compound; space group; case; method; remark; ionization energy [eV]; observed
CuPt-ordered GaAlAs2; R3m; (11-20) surface, 4.1 Å film; PBE; -; 5.44; -
H2NiO2; P-3m1; sheet, 1 layer; r2SCAN+rVV10; -; 2.82; -
O3-type CrNaS₂(11-20) slab; -; 7.1 Å thick film; BLYP; -; 3.76; -
chalcopyrite InAgSe₂(110) slab; -; 10.7 Å thick film; r2SCAN; -; 5.89; -
TaAlO₄(100) slab; C2/m; 11.6 Å thick film; LDA; -; 7.84; -
ZrS₃; -; nanosheet; HSE06; -; 6.59; -
ordered Mg₀.₅Cd₀.₅Te(11-20) slab; R3m; 7.0 Å thick film; LDA; -; 5.71; -
zinc-blende Sn₀.₅Ge₀.₅(110) slab; -; H-passivated thin film, t = 4.4 Å; PW91; -; 5.00; -
GaCaGeH(11-20) slab; P3m1; 10.4 Å thick film; PBE+D3; -; 4.16; -
SnZrS₄; -; (110)-cut slab, roughly 8 Å in thickness, corresponding to a {100} face of the cubic parent; HSE06@PBE; -; 6.76; -
tetrarooseveltite (BiAsO₄); -; (001)-oriented surface, 5.9 Å thick film; PBE; -; 7.26; -
orthorhombic GeS; Pnma; nanosheet, 2L; PBE; -; 5.00; GeS (orthorhombic (GeS-type, Pnma)): ionisation energy 5.7 eV (photoemission)
ferroelectric NbLiO₃(11-20) slab; R3c; 5.1 Å thick film; WC; -; 6.23; -
Al₂InP₃(010) slab; Imm2; 17.8 Å thick film; r2SCAN; -; 5.77; -
ordered Mg₀.₅Zn₀.₅Te(110) slab; Pmc2₁; 7.8 Å thick film; PBE; -; 5.54; -
half-Heusler ZnLiP(110) slab; -; 14.2 Å thick film; WC; -; 4.00; -
alpha-SnSe; Pnma; nanosheet, 1 ML; HSE06@PBE; -; 4.60; SnSe (orthorhombic (GeS-type, Pnma)): ionisation energy 4.92 eV ((100) face, XPS secondary cut-off)
BiScSb₂Te₆; -; nanosheet; PBE; doubtful; 4.73; -
3C-GaP(110) slab; -; 5.8 Å thick film; PBE+D3(BJ); -; 5.37; ionisation energy 5.98 eV (single crystal, (110) face, 1x1 surface)
CdSiP2; -; (11-20) film, about 8 Å thick (on the ordered crystal's own axes), with As for the outermost P; HSE06; -; 5.41; -
orthorhombic perovskite ZrSrO₃(001) slab; Pnma; 11.5 Å thick film; PBEsol; -; 5.83; -
CaMg₂Cl₆; C2/m; nanosheet, 1 ML; optB88-vdW; -; 8.42; -
alpha-GaN(10-10) slab; -; 11.0 Å thick film; PBEsol; -; 5.75; "GaN (P63mc): ionisation energy 7.5 eV (p-type; sum of electron affinity and band gap)"
GaAl4Sb5; R3m; (11-20) surface, 8.7 Å film; LDA; -; 4.85; -